Calculated properties

[DFT-PBEsol] trimagnesium diarsenide (Mg₃As₂) in Pn3̄m: mean atomic volume = 23.4 Å^3/atom; vs experiment: volume = 22.70 Å³/atom (diffraction)
[DFT-PBEsol] NaMgAs in P4/nmm, -1.5% uniaxial strain along [100], other dimensions held (remark: doubtful): average electronic part of the relative permittivity = 8.182, polarization-averaged long-wavelength refractive index = 2.861
[DFT-PBEsol] TaAg in P4/nmm, +1.5% shear strain between [110] and [001]: theoretical band gap Eg = 0.00 eV
[DFT-PBE] titanium(IV) oxide-II in Pbcn: ρ = 4.211 g/cc, average nearest-neighbor distance = 1.880 angstrom, cell parameter a = 4.582 angstrom, b-axis lattice constant = 5.575 angstrom, lattice parameter c = 4.931 angstrom, mean bond length between the Ti site and its 7 nearest neighbours = 2.157 angstrom; vs experiment: density = 4.33 g/cm³ (columbite TiO2-II), a = 4.531, b = 5.501, c = 4.906 Å (powder, on the paper's own axes)